First-principles data

When CaC2-type strontium acetylide is calculated with HSE, the theoretical least direct gap is 3.81 eV.
When orthorhombic Ba3P3O10Cl [Pca21, no. 29] is calculated with r2SCANh, the theoretical least direct gap is 6.89 eV.
When orthorhombic calcium zirconium trioxide [Pnma, no. 62] is calculated with r2SCAN0, the theoretical least direct gap is 6.85 eV.
We ran G₀W₀@PBE on corundum-type Mg4Ta2O9 [P-3c1, no. 165] (at the r2SCAN geometry) and found that its theoretical least direct gap is 6.67 eV.
When orthorhombic ErBiW2O9 [Pnma, no. 62] (at the r2SCAN geometry) is calculated with DD-RSH-CAM (remark: 4f levels left out), the theoretical least direct gap is 5.32 eV.
When orthorhombic InBr (indium monobromide) [Cmcm, no. 63] is calculated with r2SCAN0, the theoretical least direct gap is 2.84 eV. In the lab, it shows a smallest direct gap of 2.33 eV (2 K, polarised reflection).
We ran HSE06+D3 on cubic double perovskite strontium aluminum niobate and found that its theoretical least direct gap is 4.66 eV.
When monoclinic Pb4(BO3)2(SO4) [P21/c, no. 14] (at the r2SCAN geometry) is calculated with B3LYP, the theoretical least direct gap is 4.83 eV. As measured, it has a band gap of 4.03 eV (monoclinic).
We ran QSGW with the vertex on CsTa3O6(SeO3)2 [P-3m1] (on the r2SCAN structure) and found that its theoretical least direct gap is 5.53 eV.
We ran HSE on Ba2YCu4O8 [Cmmm] and found that its theoretical least direct gap is 1.40 eV.
When orthorhombic TbScO3 (terbium scandate) [Pnma, no. 62] is calculated with AM05 (remark: 4f levels left out), the theoretical least direct gap is 4.52 eV. In experiments on TbScO3 (Pnma), the band gap is 5.61 eV (film, ellipsometry).
When hexagonal Bi3(TeO6)(BO3) [P63, no. 173] (at the r2SCAN geometry) is calculated with QSGW with the vertex, the theoretical least direct gap is 5.24 eV.
When tetragonal scheelite bismuth orthovanadate is calculated with r2SCAN, corrected for spin-orbit coupling, the theoretical least direct gap is 2.35 eV.
When CaI2 [P-3m1] is calculated with B3LYP (remark: it relaxed far from the starting structure), the theoretical least direct gap is 5.80 eV.
When NaCeP2Se6 [P21/c] is calculated with vdW-DF-cx, the theoretical least direct gap is 0.13 eV.
We ran LC-ωPBE on paraelectric antimony sulphoiodide (geometry from r2SCAN plus rVV10 nonlocal correlation) and found that its theoretical least direct gap is 6.65 eV. As measured, it has a smallest direct gap of 1.88 eV (paraelectric, along c, 298 K, E parallel to c, absorption edge).
When monoclinic LaSbS2Br2 [P21/c, no. 14] (geometry from r2SCAN plus rVV10 nonlocal correlation) is calculated with HISS, the theoretical least direct gap is 3.40 eV.
We ran r2SCAN+rVV10 on monoclinic SmNbO4 (samarium orthoniobate) [C2/c, no. 15] (remark: 4f levels left out) and found that its theoretical least direct gap is 4.29 eV. Measurements on it find a band gap of 4.95 eV (monoclinic fergusonite, powder, UV-vis diffuse reflectance).
When chalcopyrite AISe is calculated with r²SCAN, the theoretical least direct gap is 0.36 eV. Experiment gives it a band gap of 1.24 eV (chalcopyrite, direct).
When red bronze KMo3O9 [C2/m] is calculated with r²SCAN, the theoretical least direct gap is 0.76 eV.
We ran HSE06+D3 on CoNb2O6 [Pbcn] (remark: D3 may have made this false) and found that its theoretical least direct gap is 3.74 eV.
We ran an optimally tuned hybrid with spin-orbit coupling on monoclinic Tl2BiP2S7 [C2/c, no. 15] (geometry from r2SCAN plus rVV10 nonlocal correlation) and found that its theoretical least direct gap is 2.70 eV.
We ran r²SCAN on α-potassium hydrogen fluoride and found that its theoretical least direct gap is 8.08 eV.
When lime (calcia) is calculated with optB86b-vdW, the theoretical least direct gap is 4.02 eV. Experimentally, it has a smallest direct gap of 7.08 eV (assigned to Γ though others put the least direct gap at X, at an unstated temperature).
When orthorhombic Ba2YGaTe5 [Cmc21, no. 36] is calculated with vdW-DF-cx, the theoretical least direct gap is 0.28 eV. Experiment gives Ba2YGaTe5 (Cmc21) a band gap of 1.08 eV (powder, diffuse reflectance).
We ran HSE06+D3 on SnP2S6 [R3] and found that its theoretical least direct gap is 2.44 eV.
When Heusler Ru2TiSn is calculated with B3LYP, the theoretical least direct gap is 0.96 eV.
We ran mBJ on tetragonal La2O2Te (lanthanum oxytelluride) [I4/mmm, no. 139] (at the r2SCAN geometry) and found that its theoretical least direct gap is 2.51 eV.
We ran HSE on monoclinic NaSb [P21/c, no. 14] and found that its theoretical least direct gap is 1.10 eV. As measured, it has a band gap of 0.82 eV.
When orthorhombic CdSb (cadmium monoantimonide) [Pbca, no. 61] is calculated with r2SCAN, corrected for spin-orbit coupling, the theoretical least direct gap is 0.54 eV.
When orthorhombic Ba2SmInSe5 [Cmc21, no. 36] (geometry from r2SCAN plus rVV10 nonlocal correlation) is calculated with LC-ωPBE (remark: 4f levels left out), the theoretical least direct gap is 6.54 eV.
We ran PBE0 on orthorhombic BiCu3O2(SeO3)2Cl [Pmmn, no. 59] and found that its theoretical least direct gap is 4.08 eV.